First-principles data

Calculations on orthorhombic perovskite calcium hafnate with r²SCAN yield a mass density of 6.97 g/cc, an energy relative to the most stable decomposition products of -38 meV/atom and an atomisation energy per atom of 7.05 eV per atom. With r²SCAN, we obtain for monoclinic cobalt monogermanide in No. 12 a bulk modulus B_0 of 169 GPa. With r2SCAN+DMFT at 600 K with a fixed double counting, we obtain for Fe8Pt in I4/mmm (double counting: fixed, kelvin: 600) a relative DMFT spectral weight of the magnetic ions at the poorer gap edge (taken as 0 for no gap or a gap set by a wide band) of 0.00 %. With HSE, we obtain for Mg2In2Te5 in P-3m1 a calculated smallest valence-to-conduction band separation at the same k-point of 1.11 eV and a calculated band gap in the presence of spin-orbit coupling of 0.84 eV. With r²SCAN, we obtain for Ti5Sn3 (10-12) in No. 193 a surface energy per unit area of 1.5 J m-2. Calculations on orthorhombic perovskite calcium zirconate with a hybrid's calculation of manganese's light (HSE06 ΔSCF on r2SCAN+U's structure, scaled to measurement) yield an E_em(Mn²⁺) of 1.889 eV. Calculations on Cu2BeGeSe4 in No. 121 with r²SCAN yield a mass density of 5.36 g/cc, an energy relative to the most stable decomposition products of 36 meV/atom and an atomisation energy per atom of 3.63 eV per atom. With r2SCAN, against HSE06's band edges, we obtain for a Ti_Sn center in BeSnAsP in No. 9 an acceptor level above the VBM of 0.96 eV, a deepest defect level measured from the nearest band edge of 0.43 eV, a defect emission peak energy of 0.86 eV and a classical energy barrier to non-radiative capture at the defect of 1.86 eV.